DFT results

Crystal	Symmetry	Functional	Remark	Result	experiment
fcc Pt(111) on top of hexagonal PdTe(0001), coincidence cell 4	-	r²SCAN+rVV10	-	shortest distance across the interface 2.59 Å; contact potential 1.35 eV	-
Pt$_3$Ir on an Al$_2$O$_3$ substrate	-	r2SCAN	a learned potential made the glass	Φ$_m$,vac (separated metal slab) 5.37 eV; work of separation W$_{sep}$ without relaxation 1.19 J m⁻²	-
YBiHf2O8	P1	r2SCAN	-	net magnetization 0.00 Bohr magnetons per atom	-
monoclinic HfTi$_3$Fe$_4$Sb$_4$	Pm, #6	r2SCAN	-	net magnetization 0.01 Bohr magnetons per atom	-
CrB-type NiB(010) on top of rock-salt MgO(100), coincidence cell 2	-	r²SCAN+rVV10	this method failed a lab check: work of separation	interfacial work of separation 0.641 J m⁻²	-
In$_{0.125}$Ga$_{0.875}$As$_{0.125}$Sb$_{0.875}$/In$_{0.3125}$Al$_{0.625}$Ga$_{0.0625}$Sb heterostructure (substrate: GaSb(001))	-	HSE06+SOC	-	conduction-band edge of In$_{0.3125}$Al$_{0.625}$Ga$_{0.0625}$Sb above that of In$_{0.125}$Ga$_{0.875}$As$_{0.125}$Sb$_{0.875}$ 0.647 eV; valence-band edge of In$_{0.125}$Ga$_{0.875}$As$_{0.125}$Sb$_{0.875}$ above that of In$_{0.3125}$Al$_{0.625}$Ga$_{0.0625}$Sb 0.145 eV; calculated E$_g$(In$_{0.125}$Ga$_{0.875}$As$_{0.125}$Sb$_{0.875}$) 0.404 eV; calculated E$_g$(In$_{0.3125}$Al$_{0.625}$Ga$_{0.0625}$Sb) 1.20 eV	-
Ti(11-20)/1L WSSe (Se side down) contact	-	r²SCAN+rVV10	-	ideal work of separation (unrelaxed) 1.18 J m⁻²; interfacial spacing 2.32 Å; work function Φ of the contact 3.33 eV; sheet-induced vacuum level shift 1.33 eV	-
Fm-3m LiI(100) on F-43m LuNiSb(110)	-	r²SCAN+rVV10 with HSE06 band edges	-	valence-band edge of LiI above that of LuNiSb -4.05 eV; conduction-band edge of LiI above that of LuNiSb 0.566 eV	-
cubic LiZn(111) on top of rhombohedral Ga$_2$O$_3$(0001)	-	r²SCAN+rVV10	-	shortest distance across the interface 1.84 Å; interface dipole Δ -1.56 eV	-
cubic SrCl$_2$(111) on top of ε-GaSe(0001)	-	r²SCAN+rVV10	-	interfacial work of separation 0.162 J m⁻²; shortest distance across the interface 3.48 Å; interface dipole Δ 0.101 eV	-
L21 Co$_2$FeAl(100) on top of chalcopyrite CuAlTe$_2$(001)	-	r²SCAN+rVV10	-	shortest distance across the interface 2.34 Å; interface dipole Δ -1.30 eV	-
hexagonal ZnO(0001)B on top of hexagonal WSe$_2$(0001), coincidence cell 2	-	r²SCAN+rVV10	-	interfacial work of separation 0.609 J m⁻²; shortest distance across the interface 2.76 Å	-
P63/mmc WS2(0001) on P4/nmm SnO(001)	-	r²SCAN+rVV10 with HSE06 band edges	-	valence-band edge of WS$_2$ above that of SnO -0.960 eV; conduction-band edge of WS$_2$ above that of SnO 0.302 eV	-
film of zircon-type HfSiO$_4$(100) on TiO$_2$(110) (P4$_2$/mnm)	-	r²SCAN+rVV10 with HSE06 band edges	-	valence-band edge of HfSiO$_4$ above that of TiO$_2$ -1.63 eV; conduction-band edge of HfSiO$_4$ above that of TiO$_2$ 2.29 eV	-
Tl3W4O12	Im-3m	r2SCAN	-	elastic shear modulus 125 GPa; Young's modulus 318 GPa	-
tetragonal Ta$_2$Ni(101) on top of hexagonal AlN(10-10)	-	r²SCAN+rVV10	this method failed a lab check: work of separation	interfacial work of separation 2.88 J m⁻²	-
film of cubic BP(111)B on rhombohedral YOF(0001)	-	r²SCAN+rVV10 with HSE06 band edges	-	valence-band edge of BP above that of YOF 0.939 eV; conduction-band edge of BP above that of YOF -3.77 eV	-
trigonal Ta$_6$CN$_2$	P-31m, #162	r²SCAN+rVV10	-	E$_{form}$ -0.95 eV per atom	-
orthorhombic RuAs$_2$(101) on top of orthorhombic OsAs$_2$(101)	-	r²SCAN+rVV10	-	interfacial work of separation 3.43 J m⁻²; shortest distance across the interface 2.47 Å; interface dipole Δ -0.0728 eV	-
monolayer Bi$_2$Te$_2$Se stacked on monolayer SnS$_2$	-	r²SCAN+rVV10 with HSE06 band edges	-	conduction-band edge of Bi$_2$Te$_2$Se above that of SnS$_2$ -0.149 eV	-
tetragonal BaSr$_2$Cu$_2$Sc$_2$O$_5$S$_2$	I4/mmm, #139	r2SCAN	-	calculated bandgap 2.33 eV	BaSr2Cu2Sc2O5S2 (alloy, I4/mmm): band gap 3.21 eV (diffuse reflectance)
rock-salt LiF(100) on top of orthorhombic YCuS$_2$(100)	-	r²SCAN+rVV10	-	interfacial work of separation 0.352 J m⁻²; shortest distance across the interface 2.24 Å; interface dipole Δ -1.69 eV	-
P-3m1 CaMg2N2(10-11) on Ibam Na3AgO2(011)	-	r²SCAN+rVV10 with HSE06 band edges	-	valence-band edge of CaMg$_2$N$_2$ above that of Na$_3$AgO$_2$ 1.11 eV; conduction-band edge of CaMg$_2$N$_2$ above that of Na$_3$AgO$_2$ 2.12 eV	-
GaSb/InP on InAs0.03P0.97(110)	-	HSE06+SOC	-	conduction-band edge of InP above that of GaSb -0.345 eV; valence-band edge of GaSb above that of InP 1.32 eV; calculated E$_g$(GaSb) 0.400 eV; calculated E$_g$(InP) 1.37 eV	-